Crystal  Symmetry  Case  experiment  Theory  Remark  Result
SnGeSbGaTe<sub>5</sub>  P3m1, #156  -  -  HSE03  doubtful: the step to a band edge, which was taken from another method's bands, may not hold here  calculated bandgap energy 0.00 eV
alpha-cristobalite SiO2  P41212  (001) surface, 10.6 Å film  SiO2 (amorphous): ionisation energy = 9.4 eV  DFT (r2SCAN)  -  ionization energy 8.49 eV
ordered Ge<sub>1.5</sub>Si<sub>1.5</sub>N<sub>4</sub>  P-6, #174  neutral nitrogen monovacancy (next to 3 Si), 28-atom cell  -  PBEsol+D3(BJ)  -  net μ<sub>spin</sub> per cell 0.994 μB; maximum site-projected spin moment 0.196 μB
rocksalt ScN  -  (001) surface plane, 13.5 Å film  -  DFT-LDA  doubtful: it includes the strain energy of another functional's geometry  surface formation energy 1.52 J/m2
hcp Co  -  (0001) surface plane, 8.0 Å film  -  DFT (PBE)  -  average nearest-neighbor distance 2.423 Å; distance between the top and bottom atomic planes of the slab 5.978 Å; shortest interatomic contact 2.423 Å
zinc-blende CdTe  F-43m  (110) surface, 6.8 Å film  CdTe (zinc blende, F-43m): electron affinity = 4.28 eV (300 K)  HSE06@PBE  -  E<sub>vac</sub> − E<sub>CBM</sub> 3.39 eV
LiH<sub>2</sub>N  Fddd, #70  -  LiH2N (I-4): volume = 8.13 Å³/atom (diffraction)  DFT (r2SCAN)  -  cell volume per atom 7.9 Å³/atom
Nb<sub>2</sub>CN  C2/m, #12  (010) surface plane, 4.7 Å film  -  PET-OMat-S (machine-learned potential)  -  surface formation energy 2.45 J/m2
SrTe  -  (001) slab, about 13 Å thick  -  PW91  -  E<sub>vac</sub> − E<sub>CBM</sub> 2.09 eV
TiTa<sub>2</sub>C<sub>3</sub>  C2/m, #12  -  -  DFT (PBEsol)  -  ΔH<sub>f</sub> -0.81 eV per atom
Li<sub>4</sub>NH  I4<sub>1</sub>/a, #88  (001) surface plane, 4.9 Å film  -  DFT (r2SCAN)  -  distance between the top and bottom atomic planes of the slab 4.137 Å; shortest interatomic contact 1.853 Å
Sc<sub>2</sub>GaN<sub>3</sub>  P-3m1, #164  -  -  HSEsol  -  calculated bandgap energy 1.86 eV